Simulation summary

A 2D sheet of SnSe<sub>2</sub> was studied in GGA-PBE, where its CBM depth below vacuum equals 5.35 eV.
Within AM05, Ca<sub>3</sub>Zr<sub>3</sub>Sn<sub>2</sub>C<sub>2</sub> (P-4m2, No. 115) (under biaxial strain of +1% in the (100) plane) is found to have a density of states N(E) averaged over approximately E<sub>F</sub> ± 0.2 eV of 0.517 states/eV per atom.
Within r2SCAN meta-GGA, ZnPb<sub>3</sub> (Fm-3m, No. 225) is found to have an E<sub>f</sub> of 0.16 eV atom⁻¹.
Ba2HfO4 (I4/mmm) was studied in PBE0@PBE, where its calculated lowest direct band-gap energy E<sub>dir</sub> equals 6.000 eV.
Within PW91, a 2D sheet of GeCrTe<sub>3</sub> is found to have a CBM depth below vacuum of 4.64 eV.
ScTlS<sub>2</sub> (P6<sub>3</sub>/mmc, No. 194) was studied in GGA-PBEsol (remark: without LO-TO splitting), where its ω<sub>max</sub>(Γ) equals 360 1/cm.
Within PBE+D3(BJ), 1T-NiTe2 (P-3m1) (+1.5% biaxial strain in the (10-10) plane) is found to have a calculated VBM–CBM gap of 0.00 eV. Experiment gives unstrained NiTe2 (P-3m1) a band gap of 0 eV (a metal, no gap).
Within DFT-LDA, MgNiS<sub>2</sub> (Fd-3m, No. 227) (keeping the MnNiS<sub>2</sub> lattice) is found to have a density of states N(E) averaged over approximately E<sub>F</sub> ± 0.4 eV of 0.704 states/eV per atom and a spin polarization ratio near the Fermi energy of 0.73 %.
Within PBE+D3(BJ), MoVS2Te2 (P3m1) is found to have a magnetic moment of 0.13 Bohr magnetons per atom.
Within GW (G0W0@PBE), Sn<sub>2</sub>ZrTiO<sub>6</sub> (Amm2, No. 38) is found to have a calculated lowest direct band-gap energy E<sub>dir</sub> of 2.277 eV.
Within PBE+D3(BJ), Ge<sub>2</sub>SiN<sub>4</sub> (P2<sub>1</sub>/m, No. 11) (under biaxial strain of +3% in the (001) plane) is found to have an effective mass of electrons of 0.33 m0.
Within AM05, TlAlF<sub>4</sub> (P4/mmm, No. 123) is found to have a calculated lowest direct band-gap energy E<sub>dir</sub> of 4.380 eV.
TaTiC<sub>2</sub> (P4/mmm, No. 123) (+2.4% uniaxial deformation along [100]) was studied in PET-OMat-S (machine-learned potential), where its strain energy E<sub>s</sub> equals 8.120 meV atom⁻¹ and its uniaxial stress (tension positive) equals 10.11 GPa.
Within GGA-PBE, Y<sub>2</sub>Sc<sub>5</sub>BN<sub>8</sub> (P3m1, No. 156) (at 9 GPa) (remark: doubtful: the gap is so narrow that the bands may be crossed or inverted) is found to have a calculated lowest direct band-gap energy E<sub>dir</sub> of 0.379 eV.
Within r2SCAN meta-GGA, Ti<sub>3</sub>V<sub>2</sub>Si<sub>3</sub> (P6<sub>3</sub>/mcm, No. 193) is found to have a volume per atom of 14.3 Å³ per atom.
Within GGA-PBE, Zr<sub>3</sub>HfO<sub>8</sub> (Amm2, No. 38) (-1% uniaxial deformation along [100]) is found to have a strain energy E<sub>s</sub> of 0.803 meV atom⁻¹ and a uniaxial stress (tension positive) of -2.110 GPa.